rhombohedral BiAu3La3SbPH3 (No. 146); r2SCAN+D3(BJ)-ATM+SOC; formation enthalpy: -0.85 eV per atom
cubic strontium yttrate (No. 227); HSE06; formation enthalpy: -3.46 eV per atom
monoclinic ordered LiSn0.5Ge0.5Se2 (No. 8); SevenNet-l3i5 (machine-learned potential); formation enthalpy: -0.69 eV per atom
cubic ZnRuPtZr (No. 216); TPSS (remark: doubtful: it includes the strain energy of another functional's geometry); formation enthalpy: -0.64 eV per atom
W3Te5S (Cm); MACE-MPA-0 (machine-learned potential) (remark: doubtful: it includes the strain energy of another functional's geometry); formation enthalpy: -0.18 eV per atom
rhombohedral PtRu3Y2 (No. 166); SevenNet-0 (machine-learned potential); formation enthalpy: -0.53 eV per atom
Sc2Co (I4/mcm); PBEsol; formation enthalpy: -0.26 eV per atom [measured: formation enthalpy -80.09 kJ/mol (powder, direct synthesis calorimetry)]
tetragonal AgBSnO4 (No. 82); RPA@r2SCAN; formation enthalpy: -1.62 eV per atom
orthorhombic CuHg7 (No. 69); PET-OMAD-S (machine-learned potential); formation enthalpy: 0.08 eV per atom
Ca2SiO4 (Fddd); MACE-MPA-0 (machine-learned potential); formation enthalpy: -3.21 eV per atom [measured: Ca2SiO4 (phase not stated): formation enthalpy -538 kcal/mol (298 K)]
cubic NiCa2SbO6 (No. 225); HSE06; formation enthalpy: -1.84 eV per atom
KCl2F (P4/mmm); LAK; formation enthalpy: -1.62 eV per atom
RbC (Immm); LDA (remark: doubtful: it includes the strain energy of another functional's geometry); formation enthalpy: 0.38 eV per atom
tetragonal ordered MgS0.8Se0.2 (No. 139); PBEsol; formation enthalpy: -1.44 eV per atom
cubic double perovskite BiLuBa2O6; OFR2; formation enthalpy: -2.55 eV per atom
Cs3NbSeTe3 (R3m); PBEsol; formation enthalpy: -0.86 eV per atom
hexagonal NbZr5C2N4 (No. 187); HSE06 (remark: doubtful: it includes the strain energy of another functional's geometry); formation enthalpy: -1.37 eV per atom
triclinic AlPO2S2 (No. 1); SevenNet-0 (machine-learned potential); formation enthalpy: -1.53 eV per atom
La4PAsBiSb (P2/m); r2SCAN+SOC (remark: doubtful: it includes the strain energy of another functional's geometry); formation enthalpy: -1.60 eV per atom
Sr2PtZn (R3m); MS-B86bl; formation enthalpy: -0.56 eV per atom
tetragonal InCo2Zn (No. 123); r2SCAN; formation enthalpy: 0.22 eV per atom
orthorhombic GaSc6N7 (No. 71); WC (remark: doubtful: it includes the strain energy of another functional's geometry); formation enthalpy: -2.04 eV per atom
monoclinic W2O2Cl5F (No. 12); HSE06 (remark: doubtful: it includes the strain energy of another functional's geometry); formation enthalpy: -1.35 eV per atom
cubic antiperovskite Sr3GeO; SOGGA; formation enthalpy: -1.43 eV per atom
orthorhombic Zn2MgSe2Te (No. 44); vdW-DF-C09 (remark: doubtful: it includes the strain energy of another functional's geometry); formation enthalpy: -0.67 eV per atom
orthorhombic GaZnY2 (No. 38); r2SCAN; formation enthalpy: -0.56 eV per atom
monoclinic PbSnGe2CSi3 (No. 6); optB88-vdW; formation enthalpy: 0.37 eV per atom
trigonal Ti3WN4 (No. 156); HSE06; formation enthalpy: -1.06 eV per atom
monoclinic ScK2SbTe2S2 (No. 10); r2SCAN+rVV10 (remark: doubtful: it includes the strain energy of another functional's geometry); formation enthalpy: -1.16 eV per atom
cubic AgNa3Cl3Br (No. 221); PBEsol; formation enthalpy: -1.44 eV per atom
trigonal ordered Ge0.4375Sn0.5625 (No. 156); PBEsol+SOC (remark: doubtful: it includes the strain energy of another functional's geometry); formation enthalpy: 0.05 eV per atom
Zr2TaRu6Sn3 (Cmmm); r2SCAN; formation enthalpy: -0.41 eV per atom